Calculated properties

Task: estimate the r²SCAN result for In₂PtGd (Cmcm).
Answer: atomic volume 22.3 Å³ per atom

Task: estimate the r2SCAN+rVV10 result for Rb2SrMgBi2 (Pmc21).
Answer: atomic volume 36.9 Å³ per atom

Task: estimate the r²SCAN result for FeGeO₃ (P1̄).
Answer: atomic volume 10.0 Å³ per atom
In the lab, FeGeO3 (C2/c) shows a volume of 11.36 Å³/atom (diffraction).

Task: estimate the r2SCAN+D4 result for YH₂S₂I (P2₁/m).
Answer: atomic volume 20.8 Å³ per atom